Calculated properties

Q: What does GGA-PBE give for NbP (space group I41md) (at 6 GPa) (remark: without LO-TO splitting)?
A: The highest zone-center phonon frequency is 397 cm⁻¹.
Measurements on NbP (I41md) at ambient pressure find a highest zone-centre phonon of 391 cm⁻¹ (single crystal, Raman at room temperature).

Q: What does GGA-PBEsol give for SnSi₂Ge₃ (space group Imm2) (remark: without LO-TO splitting)?
A: The highest zone-center phonon frequency is 400 cm⁻¹.

Task: estimate the PET-OMat-S (machine-learned potential) result for TaSi₄C₅ (space group P3m1) (remark: without LO-TO splitting).
Answer: highest zone-center phonon frequency 848 cm⁻¹

Task: estimate the GGA-PBEsol result for MgScGaSnN4 (space group Pm) (+3.6% biaxial strain in the (100) plane, other dimensions held) (remark: without LO-TO splitting).
Answer: highest zone-center phonon frequency 635 cm⁻¹

Q: What does GGA-PBE give for rock-salt ZrC (space group Fm-3m) (remark: without LO-TO splitting)?
A: The highest zone-center phonon frequency is 418 cm⁻¹.
Measurements on it find a zone-centre TO phonon of 13 THz (zone-centre optical mode, TO and LO not distinguished).

Q: What does GFN1-xTB (tight binding) give for fluorite-type cobalt disilicide (space group Fm-3m) (uniaxial strain ∥ [110]: -3%) (remark: without LO-TO splitting)?
A: The highest zone-center phonon frequency is 345 cm⁻¹.

Q: What does GGA-PBEsol give for ordered Sc₀.₅Al₀.₅N (space group C2/m) (+3% isotropic strain within the (001) plane) (remark: without LO-TO splitting)?
A: The highest zone-center phonon frequency is 706 cm⁻¹.

Task: estimate the PET-OMAD-S (machine-learned potential) result for CaCd₂Sb₂ (space group P-3m1) (remark: without LO-TO splitting).
Answer: highest zone-center phonon frequency 166 cm⁻¹

Q: What does GGA-PBE give for WSn₂ (space group P6₂22) (remark: without LO-TO splitting)?
A: The highest zone-center phonon frequency is 205 cm⁻¹.

Task: estimate the GGA-PBE result for chalcopyrite LiInTe2 (space group I-42d) (+1.5% biaxial strain in the (001) plane) (remark: without LO-TO splitting).
Answer: highest zone-center phonon frequency 295 cm⁻¹

Q: What does MACE-MPA-0+D3(BJ) (machine-learned potential) give for LaYNb₂O₈ (space group C2) (remark: without LO-TO splitting)?
A: The highest zone-center phonon frequency is 775 cm⁻¹.

Task: estimate the SevenNet-0 (machine-learned potential) result for Pb₄TeSeS₂ (space group Fmm2) (remark: without LO-TO splitting).
Answer: highest zone-center phonon frequency 205 cm⁻¹

Task: estimate the MACE-MPA-0 (machine-learned potential) result for Pb₃HfNb₂O₉ (space group Cmmm) (remark: without LO-TO splitting).
Answer: highest zone-center phonon frequency 634 cm⁻¹

Q: What does LDA give for disodium peroxide (space group P4₂/mmc) (remark: doubtful: the k-mesh, or the interpolation on it, may be too coarse; without LO-TO splitting)?
A: The highest zone-center phonon frequency is 424 cm⁻¹.
Experimentally, NaO (P-62m) has a highest zone-centre phonon of 794 cm⁻¹ (powder, Raman).

Task: estimate the GGA-PBE result for PbGe₃ (space group Cmcm) (remark: without LO-TO splitting).
Answer: highest zone-center phonon frequency 245 cm⁻¹

Q: What does GGA-PBEsol give for InAlPAs (space group R3m) (-1% isotropic strain within the (0001) plane) (remark: without LO-TO splitting)?
A: The highest zone-center phonon frequency is 389 cm⁻¹.

Task: estimate the GGA-PBE result for tiemannite (mercuric selenide) (ε_biax = +4.5% in the (001) plane, all other strains zero) (remark: without LO-TO splitting).
Answer: highest zone-center phonon frequency 91 cm⁻¹
Measurements on unstrained HgSe (F-43m) find a highest zone-centre phonon of 133 cm⁻¹ (90 K, Raman scattering).

Task: estimate the GGA-PBEsol result for CaZn₂S₂Se (space group Imm2) (remark: without LO-TO splitting).
Answer: highest zone-center phonon frequency 320 cm⁻¹

Q: What does PBE+D3(BJ) give for Mo2SSe2Te (space group P3m1) (-0.8% biaxial strain in the (0001) plane) (remark: without LO-TO splitting)?
A: The highest zone-center phonon frequency is 428 cm⁻¹.

Task: estimate the GGA-PBEsol result for MgAgAs-type TiPtGe (uniaxial strain ∥ [001]: +1.6%) (remark: without LO-TO splitting).
Answer: highest zone-center phonon frequency 249 cm⁻¹

Task: estimate the LDA result for In₃PAsBi (space group Imm2) (remark: without LO-TO splitting).
Answer: highest zone-center phonon frequency 288 cm⁻¹

Q: What does MACE-MPA-0 (machine-learned potential) give for ordered Sc₀.₇₅Al₀.₂₅N (space group Pmmm) (+0.75% isotropic strain within the (100) plane) (remark: without LO-TO splitting)?
A: The highest zone-center phonon frequency is 641 cm⁻¹.

Q: What does GGA-PBEsol give for Al₄As₃Bi (space group P3m1) (remark: without LO-TO splitting)?
A: The highest zone-center phonon frequency is 353 cm⁻¹.

Q: What does rVV10 give for platinum(IV) sulfide (space group P-3m1) (+1% isotropic strain within the (0001) plane) (remark: without LO-TO splitting)?
A: The highest zone-center phonon frequency is 314 cm⁻¹.
Measurements on PtS2 (P-3m1) find a highest zone-centre phonon of 343 cm⁻¹ (film, Raman).

Task: estimate the LDA result for yttrium monoaluminate (space group R32) (remark: without LO-TO splitting).
Answer: highest zone-center phonon frequency 719 cm⁻¹

Task: estimate the PET-OMat-S (machine-learned potential) result for In8Sb5As3 (space group Pm) (remark: without LO-TO splitting).
Answer: highest zone-center phonon frequency 196 cm⁻¹

Q: What does GGA-PBEsol give for wurtzite GaN (space group P63mc) (+2% uniaxial strain along [0001]) (remark: without LO-TO splitting)?
A: The highest zone-center phonon frequency is 657 cm⁻¹.
Experimentally, unstrained GaN (P63mc) has a highest zone-centre phonon of 692 cm⁻¹ (300 K, inelastic x-ray scattering).

Task: estimate the PET-OMat-S (machine-learned potential) result for PtAl₇ (space group R-3m) (remark: without LO-TO splitting).
Answer: highest zone-center phonon frequency 347 cm⁻¹

Task: estimate the MACE-MPA-0 (machine-learned potential) result for NaBiSn₂O₆ (space group P4mm) (remark: without LO-TO splitting).
Answer: highest zone-center phonon frequency 686 cm⁻¹

Q: What does PET-OMAD-S (machine-learned potential) give for AsAlNSb (space group P3m1) (on the lattice of InAlNSb) (remark: without LO-TO splitting)?
A: The highest zone-center phonon frequency is 623 cm⁻¹.

Task: estimate the PET-MAD-S 1.6 (machine-learned potential) result for CaF2-type PtGa₂ (remark: without LO-TO splitting).
Answer: highest zone-center phonon frequency 160 cm⁻¹

Q: What does MACE-MPA-0 (machine-learned potential) give for CsH2AsO4 (space group P21/m) (remark: without LO-TO splitting)?
A: The highest zone-center phonon frequency is 2865 cm⁻¹.